Task: estimate the DFT (PBE) result for LaFe9Ga4B (space group I4/mcm).
Answer: cell volume per atom 14 Å3/atom

Q: What does MACE-MPA-0 (machine-learned potential) give for Al3As2Sb (space group P3m1) (on the lattice of Ga3As2Sb)?
A: The Hill shear modulus is 28.45 GPa, the Hill-averaged Young's modulus is 73.61 GPa, the elastic constant C11 is 101.8 GPa, the elastic constant C12 is 38.19 GPa, the elastic constant C13 is 35.23 GPa and the elastic constant C33 is 114.6 GPa.

Task: estimate the DFT (PBE) result for CsCl-type YZn.
Answer: elastic constant C44 43.56 GPa, free-carrier plasma energy averaged over all directions 4.151 eV, product of resistivity and electron mean free path, averaged over directions 10.70 10⁻¹⁶ Ω m², isotropic Poisson ratio (VRH) 0.269, longitudinal acoustic velocity (polycrystalline average) 4.333 km/s and S-wave velocity of the polycrystalline material 2.436 km/s
When it is measured, the C44 is 47.3 GPa (single crystal, single-crystal measurement).

Task: estimate the rigid-ion Morse (force field) result for TiSiO₄ (space group Cmmm, orthorhombic) (ε_biax = +0.8% in the (001) plane).
Answer: cell volume per atom 9 Å3/atom

Q: What does GW (G0W0@PBE) give for zinc blende ScN?
A: The calculated E_gap is 3.5 eV.
As measured, ScN (Fm-3m) has a band gap of 0.9 eV.

Q: What does CHGNet 0.3.0 (machine-learned potential) give for body-centered cubic Zr?
A: The cell volume per atom is 23 Å3/atom.
In the lab, it shows a volume of 23.72 Å³/atom (diffraction).

Q: What does revTPSS give for Pd₃Sn (space group P-6m2, hexagonal) (remark: doubtful)?
A: The density of states within about 0.2 eV of the Fermi energy is 0.689 states/eV per atom.

Q: What does DFT (PBE) give for IrPtCoAl3 (space group P4mm)?
A: The ΔH_f is -0.8 eV per atom.